Y2Ni4AlGe3 (P-4m2) by GGA-PBEsol → volume per atom 15.5 A^3/atom
yttrium lead carbide (Y3PbC) (Pm-3m, No. 221), -0.8% biaxial strain in the (110) plane by TM → volume per atom 23.0 A^3/atom
SiCl2F3I (Cmce, No. 64) by r2SCAN+D3(BJ) → volume per atom 22.5 A^3/atom
Ni-Cu compound Ni2Cu (P-3m1, No. 164) by LDA → volume per atom 10.3 A^3/atom
calcium copper oxide (CaCuO2) (Cmmm, No. 65) by N12 → volume per atom 11.5 A^3/atom
Cu-Co-Al compound CuCoAl2 (P4/mmm, No. 123) by SevenNet-l3i5 (machine-learned potential) → volume per atom 12.4 A^3/atom
In5N2Sb3 (Imm2, No. 44), +0.8% uniaxial strain along [010] by r²SCAN → volume per atom 23.6 A^3/atom
barium cadmium osmium oxide (Ba2CdOsO6) (Fm-3m, No. 225) by AM05 → volume per atom 14.4 A^3/atom
HfNb2MoAs4 (Pmm2) by GGA-PBEsol → volume per atom 17.3 A^3/atom
Ti4PbSb (P-6m2) by SevenNet-l3i5 (machine-learned potential) → volume per atom 18.7 A^3/atom
Cd-Al compound Cd8Al (I4/mmm, No. 139) by HSE06 → volume per atom 21.8 A^3/atom
BaYCu2Pb2 (P-3m1) by revTPSS → volume per atom 25.8 A^3/atom
L10 PtCo, +1% uniaxial strain along [001] by GGA-PBEsol → volume per atom 13.0 A^3/atom; vs measured: unstrained PtCo (P4/mmm): volume = 13.34 Å³/atom (diffraction)
BaAu (Pnma) by BEEF-vdW → volume per atom 35.3 A^3/atom; vs measured: volume = 32.83 Å³/atom (diffraction)
manganese silicide (Mn3Si4) (I4/mmm, No. 139), spins alternating (110) planes by GGA-PBEsol → volume per atom 10.9 A^3/atom
γ′-AlNi3, +1.6% uniaxial strain along [111] by LDA → volume per atom 10.7 A^3/atom
YGeSi (Cmcm, No. 63) by GGA-PBEsol → volume per atom 20.1 A^3/atom
thallium bismuth sulfide (TlBiS) (C2/m, No. 12) by rev-vdW-DF2 → volume per atom 28.2 A^3/atom
Pd2PTe3 (P-3m1, No. 164) by TM → volume per atom 22.2 A^3/atom
IrSi (P21/c) by PET-OMat-S (machine-learned potential) → volume per atom 14.1 A^3/atom; vs measured: IrSi (Pnma): volume = 13.99 Å³/atom (diffraction)
α-CF4 by HSE06+D3 (remark: doubtful: two programs disagree under rVV10) → volume per atom 13.4 A^3/atom; vs measured: volume = 13.32 Å³/atom (diffraction)
magnesium titanium carbide (MgTi3C) (Pm-3m, No. 221) by r²SCAN → volume per atom 15.4 A^3/atom
Bi2Si3O9 (P63/m, No. 176), +1.2% uniaxial strain along [1-100] by PET-OMAD-S (machine-learned potential) → volume per atom 13.8 A^3/atom
Mo-W-Ir-Ga compound MoWIr4Ga2 (P4/mmm, No. 123) by r²SCAN → volume per atom 14.4 A^3/atom